Simulation summary

TaNbMo8 (P-1)
functional: HSE06
computed VBM–CBM gap: 0.00 eV

PbCl2 (Fm-3m)
functional: HSE06
computed VBM–CBM gap: 4.36 eV
measured: PbCl2 (orthorhombic, Pnma): band gap 4.88 eV (298 K)

monoclinic BiAsSeTe2 (P2/m, no. 10)
functional: r2SCAN+D3(BJ)
computed VBM–CBM gap: 0.41 eV

TiAgCu4 (F-43m)
functional: PBEsol
computed VBM–CBM gap: 0.00 eV

tetragonal KMg4SbBi2 (P4/mmm, no. 123)
functional: r²SCAN
computed VBM–CBM gap: 1.03 eV

triclinic Ba3As2P4N8O6 (P-1, no. 2), +1.2% uniaxial strain along [001]
functional: HSE06
computed VBM–CBM gap: 5.31 eV

tetragonal SiS2 (P42/nmc, no. 137)
functional: r2SCAN+D3(BJ)
computed VBM–CBM gap: 1.94 eV

Cs3Au2Cl2Br3 (I4/mmm)
functional: r2SCAN+D4
computed VBM–CBM gap: 1.60 eV

KLa2NbO6 (C2/m), -2% biaxial strain in the (001) plane
functional: HSE06
computed VBM–CBM gap: 5.26 eV

KIrS2 (R3m), +3% uniaxial strain along [0001]
functional: MS0
computed VBM–CBM gap: 1.55 eV

orthorhombic GaAl2N3 (Immm, no. 71), -0.75% biaxial strain in the (010) plane
functional: GW (G0W0 from r2SCAN)
computed VBM–CBM gap: 4.40 eV
measured: GaAl2N3 (alloy, P63mc): band gap 4.87 eV (film, optical transmittance and reflectance)

rhombohedral RbK2LuBr6 (R3, no. 146)
functional: rev-vdW-DF2
computed VBM–CBM gap: 4.31 eV

hexagonal KAgF2 (P63/mmc, no. 194), -1.5% biaxial strain in the (11-20) plane
functional: HSE06
computed VBM–CBM gap: 3.57 eV

cubic Cs2Te (Fm-3m, no. 225)
functional: HSE06
computed VBM–CBM gap: 2.57 eV
measured: Cs2Te (Pnma): band gap 3.3 eV

orthorhombic Ga4AlSb3As2 (Imm2, no. 44)
functional: HSEsol
computed VBM–CBM gap: 0.93 eV

tetragonal ScPd5Sb (P4/mmm, no. 123), on the lattice of ScPd5As
functional: r2SCAN+D3(BJ)
computed VBM–CBM gap: 0.00 eV

monoclinic SnPb2SiO8 (C2/m, no. 12)
functional: M05-2X
computed VBM–CBM gap: 4.92 eV

cubic Ba6HfO8 (Fm-3m, no. 225)
functional: HSEsol
computed VBM–CBM gap: 3.73 eV

tetragonal CuAu2Zn3 (P4/mmm, no. 123)
functional: HSE06
computed VBM–CBM gap: 0.00 eV

TiNi2 (Fd-3m)
functional: HSEsol
computed VBM–CBM gap: 0.00 eV

cubic Pt2CuAs (Fm-3m, no. 225)
functional: r²SCAN
computed VBM–CBM gap: 0.00 eV

trigonal CdZn7S5Se3 (P3m1, no. 156), on the lattice of MgZn7S5Se3
functional: DSH
computed VBM–CBM gap: 2.38 eV

rhombohedral Sr2Sc (R-3m, no. 166)
functional: OFR2
computed VBM–CBM gap: 0.00 eV

orthorhombic Pb2CdS3 (Immm, no. 71), +4.5% biaxial strain in the (001) plane, other dimensions held
functional: GLLB-SC
computed VBM–CBM gap: 1.36 eV